Simulation summary

Formula  Symmetry  System  Theory  Volume per atom [A^3/atom]  experiment
V  Im-3m  started as R-3m  DFT-PBEsol  13  volume = 13.94 Å³/atom (diffraction)
ordered AgSn$_{0.5}$Ge$_{0.5}$Br$_{3}$  R3, #146  -  DFT-PBEsol  29  -
Ni$_{2}$Pt$_{2}$Al  C2/m, #12  -  DFT-r2SCAN  13  -
ordered Si$_{0.5}$Ge$_{0.5}$  P-3m1, #164  biaxially strained by -0.75% in the (0001) plane  PET-OMat-S (machine-learned potential)  22  -
ordered ZnS$_{0.4}$Se$_{0.4}$Te$_{0.2}$  Imm2, #44  -  DFT-r2SCAN  22  -
RuNiGe2  P4/mmm  -  r2SCAN-L  13  -
Si$_{7}$C  P-4m2, #115  -  LAK  18  -
Ni$_{2}$AuZn  C2/m, #12  -  DFT-r2SCAN  13  -